Simulation summary

[PET-OMat-S (machine-learned potential)] Cr2HfZr2S8 in C2/m: GH = 34.42 GPa, Hill-averaged Young's modulus = 82.20 GPa, VRH Poisson's ratio = 0.194, polycrystalline longitudinal sound velocity = 4.481 km/s, vt (polycrystal) = 2.760 km/s, elastic-constant Debye temperature TD = 331.8 K
[PET-MAD-S 1.6 (machine-learned potential)] Ta2AlC MAX phase in P63/mmc: GH = 102.5 GPa, Hill-averaged Young's modulus = 252.2 GPa, C11 = 290.7 GPa, C12 = 86.49 GPa, C13 = 108.3 GPa, C33 = 221.9 GPa [observed: shear modulus = 121 GPa (polycrystal, experiment), Young's modulus = 292 GPa (211 MAX phase)]
[Stillinger-Weber (force field)] Hg3ZnSe3Te in Pmm2: GH = 19.56 GPa, Hill-averaged Young's modulus = 52.24 GPa, VRH Poisson's ratio = 0.336, polycrystalline longitudinal sound velocity = 3.220 km/s, vt (polycrystal) = 1.602 km/s, elastic-constant Debye temperature TD = 176.0 K
[SevenNet-0 (machine-learned potential)] tetragonal TaCu8 in I4/mmm: GH = 33.48 GPa, Hill-averaged Young's modulus = 92.60 GPa, C11 = 171.7 GPa, C12 = 101.0 GPa, C13 = 119.7 GPa, C33 = 165.2 GPa
[MACE-MPA-0 (machine-learned potential)] orthorhombic ScBiO4 in Cmmm: GH = 67.46 GPa, Hill-averaged Young's modulus = 174.6 GPa, VRH Poisson's ratio = 0.294, polycrystalline longitudinal sound velocity = 5.949 km/s, vt (polycrystal) = 3.213 km/s, elastic-constant Debye temperature TD = 448.8 K
[SevenNet-0 (machine-learned potential)] rhombohedral CoMn2VO6 in R3: GH = 31.32 GPa, Hill-averaged Young's modulus = 86.04 GPa, VRH Poisson's ratio = 0.373, polycrystalline longitudinal sound velocity = 5.641 km/s, vt (polycrystal) = 2.535 km/s, elastic-constant Debye temperature TD = 385.6 K
[SevenNet-0 (machine-learned potential)] InP3N4 in Cm (remark: doubtful: it relaxed to a cell whose proportions differ from the given one's by over 8%): GH = 30.34 GPa, Hill-averaged Young's modulus = 79.80 GPa, VRH Poisson's ratio = 0.315, polycrystalline longitudinal sound velocity = 5.185 km/s, vt (polycrystal) = 2.693 km/s, elastic-constant Debye temperature TD = 380.8 K
[rVV10] trigonal Li2ReCl6 in P-31m (remark: not the ground state): GH = 9.81 GPa, Hill-averaged Young's modulus = 25.17 GPa, C11 = 50.41 GPa, C12 = 14.34 GPa, C13 = 6.55 GPa, C33 = 27.77 GPa
[EAM (force field)] tetragonal Pt5Cu3 in P4/mmm: GH = 62.08 GPa, Hill-averaged Young's modulus = 169.9 GPa, C11 = 324.1 GPa, C12 = 159.5 GPa, C13 = 190.9 GPa, C33 = 228.4 GPa
[PET-OMAD-S (machine-learned potential)] YLuP in P4/nmm: GH = 55.80 GPa, Hill-averaged Young's modulus = 135.7 GPa, C11 = 134.1 GPa, C12 = 57.53 GPa, C13 = 36.81 GPa, C33 = 188.3 GPa
[MACE-MPA-0 (machine-learned potential)] monoclinic Fe5Co2Ni5 in C2/m: GH = 77.59 GPa, Hill-averaged Young's modulus = 202.7 GPa, VRH Poisson's ratio = 0.306, polycrystalline longitudinal sound velocity = 5.760 km/s, vt (polycrystal) = 3.046 km/s, elastic-constant Debye temperature TD = 450.0 K
[PET-OMat-S (machine-learned potential)] tetragonal SrNiSn2Ge in I4mm: GH = 26.38 GPa, Hill-averaged Young's modulus = 69.14 GPa, C11 = 92.20 GPa, C12 = 42.55 GPa, C13 = 45.17 GPa, C33 = 96.46 GPa
[MACE-MPA-0 (machine-learned potential)] orthorhombic Cd2Hg2SeTe3 in Amm2: GH = 13.20 GPa, Hill-averaged Young's modulus = 35.19 GPa, VRH Poisson's ratio = 0.333, polycrystalline longitudinal sound velocity = 2.872 km/s, vt (polycrystal) = 1.436 km/s, elastic-constant Debye temperature TD = 146.2 K
[PET-OMat-S (machine-learned potential)] monoclinic TiWV2C4 in C2/m: GH = 194.4 GPa, Hill-averaged Young's modulus = 472.4 GPa, VRH Poisson's ratio = 0.215, polycrystalline longitudinal sound velocity = 8.078 km/s, vt (polycrystal) = 4.868 km/s, elastic-constant Debye temperature TD = 752.6 K
[optB86b-vdW] cubic LiNbIrAl in F-43m: GH = 93.77 GPa, Hill-averaged Young's modulus = 238.7 GPa, C11 = 252.1 GPa, C12 = 136.8 GPa, C44 = 129.9 GPa, VRH Poisson's ratio = 0.273
[SevenNet-0 (machine-learned potential)] rhombohedral Fe3Se3S in R-3m: GH = 27.23 GPa, Hill-averaged Young's modulus = 65.62 GPa, C11 = 80.57 GPa, C12 = 23.85 GPa, C13 = 19.71 GPa, C33 = 53.26 GPa